Calculated properties

At the AM05 level, B2 PdAl (strained +2.25% in shear between [110] and [001]) (remark: without LO-TO splitting) shows a highest Γ-point phonon frequency of 259 cm⁻¹.

At the GAM level, Ga₅P₂As₂Sb (R3m) (remark: without LO-TO splitting) shows a highest Γ-point phonon frequency of 350 cm⁻¹.

At the r2SCAN level, LuGa₄AlP₆ (P3m1) (remark: without LO-TO splitting) shows a highest Γ-point phonon frequency of 455 cm⁻¹.

According to PBEsol, LuMoO₄Cl (P1̄) (remark: without LO-TO splitting) has a highest Γ-point phonon frequency of 953 cm⁻¹.

According to PBEsol, In₂B₂O₄SeS (Cm) (remark: without LO-TO splitting) has a highest Γ-point phonon frequency of 1448 cm⁻¹.

At the MACE-MPA-0 (machine-learned potential) level, Ru₄NiPdAl₄ (Amm2) (uniaxial [001] strain of -1%) (remark: without LO-TO splitting) shows a highest Γ-point phonon frequency of 308 cm⁻¹.

According to PBEsol, Cu₂TlAlS₃Se (P1) (remark: without LO-TO splitting) has a highest Γ-point phonon frequency of 406 cm⁻¹.

At the r2SCAN level, MgCd₂WO₆ (R3) (remark: without LO-TO splitting) shows a highest Γ-point phonon frequency of 818 cm⁻¹.

According to r2SCAN, YInO₃ (Pnma) (strained +2.25% in shear between [001] and [010]) (remark: without LO-TO splitting) has a highest Γ-point phonon frequency of 630 cm⁻¹. Experiment gives unstrained YInO3 (P63cm) a highest zone-centre phonon of 611 cm⁻¹ (powder, 295 K, Raman).

At the PET-MAD-S 1.6 (machine-learned potential) level, BaAuIn₃ (I4mm) ((110) in-plane biaxial strain of +2%) (remark: without LO-TO splitting) shows a highest Γ-point phonon frequency of 143 cm⁻¹.

According to r2SCAN, chalcopyrite CdGeAs₂ (uniaxial [110] strain of -3%) (remark: without LO-TO splitting) has a highest Γ-point phonon frequency of 267 cm⁻¹. In experiments on unstrained CdGeAs2 (I-42d), the highest zone-centre phonon is 273.7 cm⁻¹ (room-temperature micro-Raman).

According to PBEsol, Mg₂SiTe₄ (I4̄2m) (remark: without LO-TO splitting) has a highest Γ-point phonon frequency of 367 cm⁻¹.

According to PBEsol, Cd₄SeTe₃ (P4̄m2) (remark: without LO-TO splitting) has a highest Γ-point phonon frequency of 169 cm⁻¹.

At the r2SCAN level, Al3P2Sb (I-4m2) (-1% uniaxial strain along [001]) (remark: without LO-TO splitting) shows a highest Γ-point phonon frequency of 421 cm⁻¹.

According to HISS, Ni₂AgZn (P4/mmm) (P = 6 GPa) (remark: without LO-TO splitting) has a highest Γ-point phonon frequency of 258 cm⁻¹.

At the PET-OMat-S (machine-learned potential) level, In₄GaAs₃Sb₂ (R3m) (remark: without LO-TO splitting) shows a highest Γ-point phonon frequency of 206 cm⁻¹.